| crystal | space group | lab value | method | result |
|---|---|---|---|---|
| Cs2HfI6 | Fm-3m | - | HSE06 | calculated least direct gap 3.05 eV |
| RbKSiO3 | P21 | - | PBEsol | calculated least direct gap 3.96 eV |
| FeGeSe2 | Pc, #7 | - | HSE06 | calculated least direct gap 1.07 eV |
| Zn2AlTaN4 | I-4, #82 | - | HSE06 | calculated least direct gap 4.61 eV |
| Si3N4 | Pnma, #62 | Si3N4 (c (cubic), Fd-3m): band gap = 4.8 eV | r2SCAN | calculated least direct gap 4.54 eV |
| Ta3N5 | Cmcm | - | HSE06 | calculated least direct gap 2.48 eV |
| Sb2SeS2 | R3m, #160 | Sb2SeS2 (alloy, Pnma): band gap = 1.42 eV (film, optical transmission) | HSE06 | calculated least direct gap 0.66 eV |
| InBr | P213, #198 | InBr (Cmcm): smallest direct gap = 2.33 eV (2 K, polarised reflection); InBr (orthorhombic, Cmcm): density = 4.96 g/cm³ (298 K) | HSE06+D3 | calculated least direct gap 2.53 eV; density 4.93 g/cm³; energy above competing phases 57 meV/atom |
| M-type LuTaO4 | C2/c | - | HSE06 | calculated least direct gap 5.88 eV |
| LiLaO(OH)2 | Fmmm, #69 | - | HSE06 | calculated least direct gap 4.83 eV; density 3.85 g/cm³ |
| Na2Cu2ZrS4 | C2/m, #12 | - | HSE06 | calculated least direct gap 0.84 eV; density 3.88 g/cm³; energy above competing phases 0 meV/atom |
| CeThO4 | P4/mmm | - | HSE06 | calculated least direct gap 3.37 eV |